How well do first-principles methods describe C30H22 (P-1)?

Volume: calculated: r²SCAN+rVV10 9.27 Å³/atom | experiment: 9.78 Å³/atom (93 K, diffraction); 9.72 Å³/atom (100 K, diffraction)